Formula, Symmetry, System, measured, Functional, Remark, V/N [Å³ per atom]
tetragonal WOCl4, I4, "biaxial ε_∥ = -1%, (001) plane", unstrained WOCl4 (I4): volume = 23.94 Å³/atom (diffraction), rVV10, -, 22.8
La4Pt4Sb3As, Imm2, -, -, r2SCAN, -, 24.8
orthorhombic CoPS, Pmn2_1, -, -, HSE12s, -, 13.5
Cs2B2ZrO6, R-3m, -, -, PBEsol, doubtful: it relaxed to a cell whose proportions differ from the given one's by over 8%, 15.5
CsKTe, F-43m, -, -, r2SCAN+D3(BJ), -, 52.1
triclinic Ag3CuSi2Se6, P1, -, -, HSE06, -, 24.0
trigonal VNbN2, P3m1, -, -, HISS+SOC, -, 11.5
rhombohedral H3SBr, R3m, -, -, PBEsol+D4, -, 14.3
cubic AlIrRuHf, F-43m, uniaxially strained by +1% along [111], -, MACE-MPA-0 (machine-learned potential), -, 15.5
tetragonal Ga2ZnMgSr, I-4m2, -, -, r2SCAN, -, 21.9
tetragonal NiRu2W, I4/mmm, -, -, AM05, -, 13.1
orthorhombic SnO2, Ibam, under 6 GPa, SnO2 (P42/mnm) at ambient pressure: volume = 11.91 Å³/atom (diffraction), LDA, -, 12.4